PdIr5RhMn5Cr in #123
functional: DFT-r2SCAN
K0: 208 GPa

bixbyite Al2O3
functional: DFT-r2SCAN
K0: 235 GPa
experimental value: Al2O3 (phase not stated): bulk modulus = 263 GPa

LaSc7Au8Ge8 in P3m1
functional: DFT-r2SCAN
K0: 107 GPa

CuVO4 in C2/c
functional: r²SCAN+U
K0: 14 GPa

Ni3Nb2Si in #194
functional: DFT-r2SCAN
K0: 223 GPa

Zr9CsO6N6 in #189
functional: DFT-r2SCAN
K0: 88 GPa

NiNbF8 in P2/c
functional: r²SCAN+rVV10
K0: 26 GPa

La3PdGa in Cmmm
functional: DFT-r2SCAN
K0: 52 GPa

Os2K2O9 in #2
functional: r²SCAN+U
K0: 24 GPa

Rb6Ta5V5O28 in Cm
functional: DFT-r2SCAN
K0: 85 GPa

GaNi3Sc2 in #194
functional: DFT-PBEsol
K0: 144 GPa

TiNi4Ge3O12 in #148
functional: DFT-r2SCAN
K0: 213 GPa

Ir3KO6 in #63
functional: DFT-r2SCAN
K0: 66 GPa

Cr5Co4O19 in #2
functional: r²SCAN+U+rVV10
K0: 5 GPa

Al9Ru16Ta7 in #123
functional: DFT-r2SCAN
K0: 255 GPa

Ni-diopside (NiCaSi2O6)
functional: r²SCAN+U
K0: 125 GPa
experimental value: bulk modulus = 124 GPa (single crystal, single-crystal X-ray P-V data to 7.76 GPa)